SCAN gives LaYO3 in P3m1 a calculated E$_g$ of 4.5 eV.
DFT-LDA gives Ga$_3$Al$_3$N$_2$P$_4$ in No. 8 ((010) biaxial strain, ε = -1.6%) a calculated E$_g$ of 0.0 eV.
GGA-PBE predicts that GeSi3O8 in C2 (-0.5% biaxial strain in the (001) plane) has a calculated E$_g$ of 4.7 eV.
r²SCAN gives YScInN$_3$ in No. 156 a calculated E$_g$ of 1.6 eV.
r²SCAN+rVV10 gives Sc$_2$InAl$_2$N$_5$ in No. 71 (+1.5% strain applied along the [100] axis) a calculated E$_g$ of 1.8 eV.
RPBE gives Zn$_2$Ga$_3$AlO$_8$ in No. 166 ((0001) biaxial strain, ε$_∥$ = +1.5%, ε$_⊥$ = 0) a calculated E$_g$ of 2.8 eV.
As measured, SiC (4H, P63mc) at ambient pressure has a band gap of 3.2 eV (scanning tunnelling spectroscopy). GW (G0W0 from PBEsol) gives 4H-SiC (P = 10 GPa) a calculated E$_g$ of 3.1 eV.
Measurements on AgGaO2 (β, cristobalite type) find a band gap of 2.18 eV. HSEsol gives 2H-AgGaO$_2$ a calculated E$_g$ of 2.1 eV.
r²SCAN+D3(BJ) gives ordered SnS$_{1.5}$Se$_{0.5}$ in No. 8 ((100) biaxial strain, ε = +1.5%) a calculated E$_g$ of 1.3 eV.
rSCAN predicts that Pt$_2$Sn in No. 194 (P = 20 GPa) has a calculated E$_g$ of 0.0 eV.
GGA-PBEsol predicts that Nb$_3$ZrO$_8$ in No. 65 ((010) biaxial strain, ε$_∥$ = +3.6%, ε$_⊥$ = 0) has a calculated E$_g$ of 0.0 eV.
DFT-LDA gives SnGeSi2O8 in Amm2 a calculated E$_g$ of 1.8 eV.
r²SCAN predicts that MgCdZn4O6 in P2/m has a calculated E$_g$ of 1.3 eV.
PBE+D3(BJ) gives InGa2N3 in Cm (+1.5% biaxial strain in the (001) plane) a calculated E$_g$ of 0.7 eV.
DFT-LDA gives Ge$_3$Sb$_2$Se$_3$Te$_3$ in No. 12 ((001) biaxial strain, ε$_∥$ = +2.4%, ε$_⊥$ = 0) a calculated E$_g$ of 0.0 eV.
WC predicts that Zr4RuPt3Si4 in Pm has a calculated E$_g$ of 0.0 eV.
GGA-PBE predicts that NaTlSb$_2$Se$_4$ in No. 12 (+1% strain applied along the [001] axis) has a calculated E$_g$ of 0.2 eV.
GGA-PBE predicts that HfSi2C2Sn in P3m1 has a calculated E$_g$ of 0.0 eV.
GGA-PBEsol gives Fe$_5$Pt$_3$ in No. 65 a calculated E$_g$ of 0.0 eV.
PBE+D3(BJ) predicts that CsBiF6 in R-3 has a calculated E$_g$ of 3.0 eV.
In experiments on unstrained HfSiO4 (amorphous), the band gap is 6.0 eV. B3LYP+D3(BJ) gives HfSiO$_4$ in No. 4 ((001) biaxial strain, ε = -3%) a calculated E$_g$ of 6.6 eV.
GGA-PBE predicts that Li5ClBr4 in I4/mmm has a calculated E$_g$ of 5.1 eV.
r²SCAN predicts that a sheet of ordered WS$_{0.5}$Se$_{1.5}$ has a calculated E$_g$ of 1.7 eV.
PBE0 gives LiRuN in P63mc (+1.6% biaxial strain in the (0001) plane) a calculated E$_g$ of 1.3 eV.
GGA-PBE predicts that BaMg$_2$P$_2$ in No. 164 has a calculated E$_g$ of 1.1 eV.
GW (G0W0 from PBEsol) gives ordered Hf$_{0.75}$Zr$_{0.25}$O$_2$ in No. 38 (+1.6% strain applied along the [100] axis) a calculated E$_g$ of 6.0 eV.
GW (G0W0 from PBE) gives ordered In$_{1.5}$Ga$_{0.5}$O$_3$ in No. 146 a calculated E$_g$ of 2.2 eV.
vdW-DF-cx gives HfSeTe in No. 10 (-1.2% strain applied along the [100] axis) a calculated E$_g$ of 0.0 eV.
PBE0@PBE gives KMgSb in No. 129 (using the KMgBi cell parameters) a calculated E$_g$ of 2.4 eV.
DFT-LDA gives FeCoPtNi in Pmmm (-1.6% biaxial strain in the (010) plane) a calculated E$_g$ of 0.0 eV.
HSE06@PBE gives Al$_3$P$_2$As in No. 119 a calculated E$_g$ of 2.1 eV.
WC gives K$_2$AuAsCl$_6$ in No. 225 a calculated E$_g$ of 0.0 eV.